Simulation summary

Crystal, Symmetry, Case, measured, Functional, Remark, Volume [Å³ per atom]
BiSbTe3, P3m1, +1.5% uniaxial strain along [11-20], -, MACE-MPA-0+D3(BJ) (machine-learned potential), -, 33
TaCo4Al, P-3m1, spins antiparallel between neighbouring (11-20) planes, -, GGA-PBEsol, doubtful: the cell isn't fully relaxed, 12
PdPt3O3Te, Pm, -, -, MACE-MPA-0 (machine-learned potential), doubtful: it relaxed to a cell whose proportions differ from the given one's by over 8%, 16
RbCd4As3, R-3m, +1% biaxial strain in the (0001) plane, "unstrained RbCd4As3 (R-3m): volume 26.70 Å³/atom (200 K, diffraction)", PET-OMat-S (machine-learned potential), -, 29
TaTi3Si4, Pmmm, -1% uniaxial strain along [001], -, GGA-PBEsol, -, 14
Ti4Al2CN, P-3m1, under biaxial strain of +2.25% in the (0001) plane, -, PET-OMat-S (machine-learned potential), -, 14
beta-trisilicon tetranitride, -, initial structure: P63, "volume 10.39 Å³/atom (150 K, diffraction)", non-SCC DFTB (tight binding), -, 10
Ni2In-type Mn2Sn, -, +1% uniaxial strain parallel to [1-100], unstrained Mn2Sn (P63/mmc): volume 15.48 Å³/atom (diffraction), PET-OMat-S (machine-learned potential), -, 16